Calculated properties

* bcc elemental iron: revPBE net magnetic moment μ 2.2 μB per atom; vs measured: saturation moment per atom 2.22 μB (bulk)
* tetragonal NaFeHf₂O₆ (I4̄2m): GGA-PBEsol (remark: not the ground state) net magnetic moment μ 0.5 μB per atom
* Sr2RuPbO6 (I4/m), on the lattice of Sr2RuSnO6: GGA-PBEsol net magnetic moment μ 0.2 μB per atom
* cubic Mn₃SbF₁₂ (Im3̄m): PBE+U net magnetic moment μ 0.9 μB per atom
* trigonal VPtSSe₃ (P3m1), biaxially strained by -0.8% in the (0001) plane: PBE+D3(BJ) net magnetic moment μ 0.2 μB per atom
* CoCl2 (C2/m), on the lattice of FeCl2: r2SCAN+rVV10 net magnetic moment μ 0.0 μB per atom
* rhombohedral Li₂MgMn₃O₈ (R3̄m), [0001] axis strained uniaxially by -2.4%: r²SCAN net magnetic moment μ 0.6 μB per atom; vs measured: Li2MgMn3O8 (P4332): net moment 0.643 μB/atom (roughly, at 1.8 K, by magnetisation measurements, on a polycrystal)
* V2FeO6, sheet: GGA-PBEsol net magnetic moment μ 0.5 μB per atom
* rhombohedral MgCrO₂ (R3̄m): GGA-PBE (remark: not the ground state) net magnetic moment μ 0.7 μB per atom
* monoclinic Rb₃KCr₂O₅ (C2/c): PBE+U net magnetic moment μ 0.0 μB per atom
* tetragonal MnCoPt₆ (P4/mmm): DFT-LDA net magnetic moment μ 0.9 μB per atom
* tetragonal MnZnTiO₄ (P4₁22): r²SCAN net magnetic moment μ 0.0 μB per atom
* orthorhombic TiTaO₄ (Pmn2₁), biaxially strained by -1% in the (100) plane: LAK net magnetic moment μ 0.1 μB per atom
* monoclinic HfVS₄ (C2/m), FM ordering: GGA-PBE net magnetic moment μ 0.2 μB per atom
* orthorhombic Ta₆Mn₄Au₅ (Pnnm): GGA-PBE net magnetic moment μ 0.0 μB per atom
* Mn6TeSe5 (R32): GGA-PBEsol net magnetic moment μ 0.0 μB per atom